{"formula": "monoclinic Ag3BiCu3O8", "sg": "C2/m", "xc": "r2SCAN", "largest site-resolved magnetic moment [Bohr magnetons]": 0.41, "saturation magnetisation μ_0M_s [T]": 0.05, "Fermi-level spin polarization magnitude [%]": 45, "energy of the lowest non-ferromagnetic order relative to the ferromagnetic state [meV per magnetic atom]": -7}
{"formula": "rhombohedral AgRhO3", "sg": "R-3", "xc": "r2SCAN", "largest site-resolved magnetic moment [Bohr magnetons]": 0.47, "saturation magnetisation μ_0M_s [T]": 0.00, "Fermi-level spin polarization magnitude [%]": 0.00, "energy of the lowest non-ferromagnetic order relative to the ferromagnetic state [meV per magnetic atom]": -25}
{"formula": "triclinic V16N17", "sg": "P1", "xc": "r2SCAN", "remark": "the magnetic order is undecided", "largest site-resolved magnetic moment [Bohr magnetons]": 0.16, "saturation magnetisation μ_0M_s [T]": 0.03, "Fermi-level spin polarization magnitude [%]": 1, "energy of the lowest non-ferromagnetic order relative to the ferromagnetic state [meV per magnetic atom]": -1}
{"formula": "orthorhombic BaIrO2", "sg": "Cmcm", "xc": "r2SCAN", "remark": "the magnetic order is undecided", "largest site-resolved magnetic moment [Bohr magnetons]": 0.16, "saturation magnetisation μ_0M_s [T]": 0.06, "Fermi-level spin polarization magnitude [%]": 16, "energy of the lowest non-ferromagnetic order relative to the ferromagnetic state [meV per magnetic atom]": -1}
{"formula": "LaGdUO6", "sg": "Imm2", "xc": "r2SCAN", "remark": "the magnetic order is undecided", "largest site-resolved magnetic moment [Bohr magnetons]": 6.87, "saturation magnetisation μ_0M_s [T]": 0.00, "energy of the lowest non-ferromagnetic order relative to the ferromagnetic state [meV per magnetic atom]": 0.0}
{"formula": "monoclinic VO2", "sg": "P21/c", "xc": "r2SCAN+rVV10", "largest site-resolved magnetic moment [Bohr magnetons]": 0.80, "saturation magnetisation μ_0M_s [T]": 0.36, "energy of the lowest non-ferromagnetic order relative to the ferromagnetic state [meV per magnetic atom]": 16}
{"formula": "trigonal Zr2PO2", "sg": "P-3m1", "xc": "r2SCAN", "largest site-resolved magnetic moment [Bohr magnetons]": 0.13, "saturation magnetisation μ_0M_s [T]": 0.00, "Fermi-level spin polarization magnitude [%]": 0.00, "energy of the lowest non-ferromagnetic order relative to the ferromagnetic state [meV per magnetic atom]": -7}
{"formula": "monoclinic Ce2W3O12", "sg": "C2/c", "xc": "HSE06", "remark": "the magnetic order is undecided", "largest site-resolved magnetic moment [Bohr magnetons]": 0.95, "saturation magnetisation μ_0M_s [T]": 0.09, "energy of the lowest non-ferromagnetic order relative to the ferromagnetic state [meV per magnetic atom]": 0.0}
{"formula": "monoclinic La2MnHfO6", "sg": "P21/c", "xc": "r2SCAN+U", "largest site-resolved magnetic moment [Bohr magnetons]": 4.25, "saturation magnetisation μ_0M_s [T]": 0.00, "energy of the lowest non-ferromagnetic order relative to the ferromagnetic state [meV per magnetic atom]": -2}
{"formula": "ZnNb7S16", "sg": "P2/c", "xc": "r2SCAN+rVV10", "remark": "the magnetic order is undecided", "largest site-resolved magnetic moment [Bohr magnetons]": 0.44, "saturation magnetisation μ_0M_s [T]": 0.00, "energy of the lowest non-ferromagnetic order relative to the ferromagnetic state [meV per magnetic atom]": -3.8}
{"formula": "rhombohedral BiCrO3", "sg": "R3c", "measured": "BiCrO3 (C2/c): saturation moment per atom 0.01 μB (in a saturating field, approximate weak net moment of antiferromagnet, below 120 K); BiCrO3 (monoclinic distorted perovskite, C2/c): ordered moment 2.55 μB (powder, for Cr, neutron diffraction)", "xc": "r2SCAN", "largest site-resolved magnetic moment [Bohr magnetons]": 2.36, "saturation magnetisation μ_0M_s [T]": 0.00, "energy of the lowest non-ferromagnetic order relative to the ferromagnetic state [meV per magnetic atom]": -24}
{"formula": "monoclinic Sc3C2", "sg": "C2/m", "xc": "r2SCAN", "remark": "the magnetic order is undecided", "largest site-resolved magnetic moment [Bohr magnetons]": 0.08, "saturation magnetisation μ_0M_s [T]": 0.13, "Fermi-level spin polarization magnitude [%]": 61}
{"formula": "orthorhombic GeV2O5", "sg": "Cmcm", "xc": "r2SCAN", "largest site-resolved magnetic moment [Bohr magnetons]": 1.43, "saturation magnetisation μ_0M_s [T]": 0.00, "energy of the lowest non-ferromagnetic order relative to the ferromagnetic state [meV per magnetic atom]": -48}
{"formula": "trigonal Co2Ni7", "sg": "P-31m", "xc": "r2SCAN", "largest site-resolved magnetic moment [Bohr magnetons]": 1.99, "saturation magnetisation μ_0M_s [T]": 1.08, "Fermi-level spin polarization magnitude [%]": 73, "energy of the lowest non-ferromagnetic order relative to the ferromagnetic state [meV per magnetic atom]": 36}
{"formula": "monoclinic CuNiO2", "sg": "C2/m", "xc": "r2SCAN+U", "largest site-resolved magnetic moment [Bohr magnetons]": 1.65, "saturation magnetisation μ_0M_s [T]": 0.00, "energy of the lowest non-ferromagnetic order relative to the ferromagnetic state [meV per magnetic atom]": -102}
{"formula": "cubic CoRh2Cd", "sg": "Fm-3m", "xc": "r2SCAN", "largest site-resolved magnetic moment [Bohr magnetons]": 2.43, "saturation magnetisation μ_0M_s [T]": 0.75, "Fermi-level spin polarization magnitude [%]": 82, "energy of the lowest non-ferromagnetic order relative to the ferromagnetic state [meV per magnetic atom]": 206}
{"formula": "trigonal Cs2NaGdH2F4", "sg": "P-3m1", "xc": "HSE06", "remark": "the magnetic order is undecided", "largest site-resolved magnetic moment [Bohr magnetons]": 6.86, "saturation magnetisation μ_0M_s [T]": 0.41, "energy of the lowest non-ferromagnetic order relative to the ferromagnetic state [meV per magnetic atom]": 0.0}
{"formula": "cubic Ag4Ru6O19", "sg": "I23", "xc": "r2SCAN", "largest site-resolved magnetic moment [Bohr magnetons]": 0.95, "saturation magnetisation μ_0M_s [T]": 0.04, "Fermi-level spin polarization magnitude [%]": 48, "energy of the lowest non-ferromagnetic order relative to the ferromagnetic state [meV per magnetic atom]": -93}
{"formula": "trigonal La2RuIr5", "sg": "P-3m1", "xc": "r2SCAN+rVV10", "remark": "the magnetic order is undecided", "largest site-resolved magnetic moment [Bohr magnetons]": 0.86, "saturation magnetisation μ_0M_s [T]": 0.08, "Fermi-level spin polarization magnitude [%]": 15, "energy of the lowest non-ferromagnetic order relative to the ferromagnetic state [meV per magnetic atom]": 0.0}
{"formula": "orthorhombic Pd15Se2", "sg": "Cmmm", "xc": "r2SCAN", "remark": "the magnetic order is undecided", "largest site-resolved magnetic moment [Bohr magnetons]": 0.42, "saturation magnetisation μ_0M_s [T]": 0.06, "Fermi-level spin polarization magnitude [%]": 29, "energy of the lowest non-ferromagnetic order relative to the ferromagnetic state [meV per magnetic atom]": 0.0}
{"formula": "rhombohedral CoRuPd", "sg": "R-3m", "xc": "r2SCAN", "largest site-resolved magnetic moment [Bohr magnetons]": 2.06, "saturation magnetisation μ_0M_s [T]": 0.00, "Fermi-level spin polarization magnitude [%]": 0.00, "energy of the lowest non-ferromagnetic order relative to the ferromagnetic state [meV per magnetic atom]": -30}
{"formula": "monoclinic Y11W12SbO48", "sg": "Cm", "xc": "r2SCAN+U", "largest site-resolved magnetic moment [Bohr magnetons]": 1.39, "saturation magnetisation μ_0M_s [T]": 0.00, "energy of the lowest non-ferromagnetic order relative to the ferromagnetic state [meV per magnetic atom]": -1}
{"formula": "CoNi9", "sg": "Cmcm", "measured": "Co0.1Ni0.9 (alloy, fcc, Fm-3m): saturation moment per atom 0.712 μB (298 K)", "xc": "r2SCAN", "largest site-resolved magnetic moment [Bohr magnetons]": 2.06, "saturation magnetisation μ_0M_s [T]": 0.94, "Fermi-level spin polarization magnitude [%]": 74, "energy of the lowest non-ferromagnetic order relative to the ferromagnetic state [meV per magnetic atom]": 52}
{"formula": "rhombohedral NiInO3", "sg": "R3", "xc": "r2SCAN", "largest site-resolved magnetic moment [Bohr magnetons]": 1.57, "saturation magnetisation μ_0M_s [T]": 0.22, "energy of the lowest non-ferromagnetic order relative to the ferromagnetic state [meV per magnetic atom]": 1.4}